First-principles data

compound  space group  system  functional  remark  atomic volume [Å3/atom]  observed
SbS  P-3m1  -  vdW-DF-C09  -  25.0  -
lanthanum copper tin sulfide (LaCuSnS3)  Ama2, orthorhombic  -  DFT (PBEsol)  -  22.8  -
AuPt intermetallic  Pmmn, orthorhombic  -  r2SCAN meta-GGA  -  16.4  -
InTeS  Cmcm, orthorhombic  pressurized to 1.5 GPa  HISS  -  25.3  -
Ir2Zn3 intermetallic  P-3m1, trigonal  -  r2SCAN meta-GGA  -  15.6  -
TaTiWMo intermetallic  F-43m, cubic  -  AM05  -  15.9  -
HfTiVN3  P3m1  +0.8% biaxial strain in the (0001) plane  HSE06 hybrid DFT  -  9.9  -
In6P3As2Sb  Pmm2, orthorhombic  -  DFT (PBEsol)  -  27.7  -
nitrogen  C2/c, monoclinic  uniaxially strained by -1% along [001]  rev-vdW-DF2  doubtful  21.1  -
Sc4Se3STe2  C2, monoclinic  -  vdW-DF3-opt1  -  25.4  -
SiSn  P-6m2  +0.8% biaxial strain in the (0001) plane  B3PW91  -  27.5  -
Nb2MoRu4Ir intermetallic  P4/mmm, tetragonal  -  DFT-LDA  -  14.4  -
chalcopyrite-type zinc silicon phosphide  -  -  vdW-DF  -  20.5  -
MgSO4  I-4  +0.5% uniaxial strain along [001]  PET-OMat-S (machine-learned potential)  -  17.8  unstrained MgSO4 (Pnma): volume 11.39 Å³/atom (300 K, diffraction)
1T-titanium diselenide  -  -  r2SCAN+D3(BJ)  -  21.8  volume 21.60 Å³/atom (diffraction)
CrAl3Ga intermetallic  R-3m, rhombohedral  -  r2SCAN meta-GGA  -  18.0  -